Calculated properties

Within r2SCAN+D3(BJ), Nb3Te2 (space group I4/mmm) (-2% biaxial strain in the (001) plane) (remark: without LO-TO splitting) is found to have a highest zone-center phonon frequency of 269 cm⁻¹.
monoclinic SrBi<sub>2</sub>O<sub>4</sub> (space group C2/m) was studied in HSE06+BSE, where its refractive index at 589 nm with excitons equals 2.353.
Ga5P4Sb (space group I-4) was studied in GFN1-xTB (tight binding) (remark: without LO-TO splitting), where its highest zone-center phonon frequency equals 337 cm⁻¹.
Within r2SCAN, chalcopyrite BeSiN2 (space group I-42d) is found to have a calculated smallest direct gap of 4.214 eV.
Within HSE06, orthorhombic GaBiO<sub>4</sub> (space group Cmmm) (+6.75% shear strain between [100] and [001]) is found to have a calculated band gap of 1.12 eV.
trigonal Ga<sub>5</sub>AlN<sub>4</sub>P<sub>2</sub> (space group P3m1) was studied in r2SCAN, where its volume equals 13.9 Å³ per atom.
Within vdW-DF2, cubic NaSrZnBi (space group F-43m) (remark: without LO-TO splitting) is found to have a highest zone-center phonon frequency of 111 cm⁻¹.
Within r2SCAN, hexagonal V<sub>4</sub>GaSnC<sub>2</sub> (space group P-6m2) is found to have a volume of 12.5 Å³ per atom.
Within PET-OMat-S (machine-learned potential), Ba2NiHg (space group R3m) is found to have an elastic constant C44 of 1.99 GPa, a Poisson's ratio (Hill average) of 0.407, a longitudinal speed of sound in a polycrystal of 2.067 km/s, a transverse speed of sound in a polycrystal of 0.817 km/s and an elastic Debye temperature of 81.29 K.
tetragonal CaCdF<sub>4</sub> (space group P4/mmm) was studied in HISS+SOC, where its volume equals 13.3 Å³ per atom.
Bi2AuK4Rb (space group R-3m, No. 166) was studied in vdW-DF-cx, where its calculated band gap equals 0.39 eV.
tetragonal La<sub>3</sub>YO<sub>4</sub>Br<sub>2</sub>I<sub>2</sub> (space group I4mm) was studied in r2SCAN+D3(BJ)-ATM, where its formation energy equals -3.29 eV per atom.
Within PBEsol, NiAs-type BaO (+1.2% uniaxial strain along [1-100]) (remark: without LO-TO splitting) is found to have a highest zone-center phonon frequency of 425 cm⁻¹. In the lab, unstrained BaO (Fm-3m) shows a highest zone-centre phonon of 146 cm⁻¹ (infrared TO mode).
monoclinic LiYBr<sub>4</sub> (space group C2/m) was studied in HSE06+D3, where its lowest optical phonon at the zone centre (negative if imaginary) equals 52.87 cm⁻¹.
Within PET-OMat-S (machine-learned potential), orthorhombic CaPb<sub>2</sub>Te<sub>3</sub> (space group Immm) is found to have a volume of 34.7 Å³ per atom.
Within r2SCAN, tetragonal Co<sub>2</sub>TaSi<sub>3</sub> (space group P-4m2) is found to have a density of 7.670 g/cm³, a mean distance to the nearest neighbour of 2.374 Å, a lattice constant a of 3.850 Å, a lattice constant c of 5.596 Å and a mean distance from the Ta site to its 4 nearest neighbours of 2.397 Å.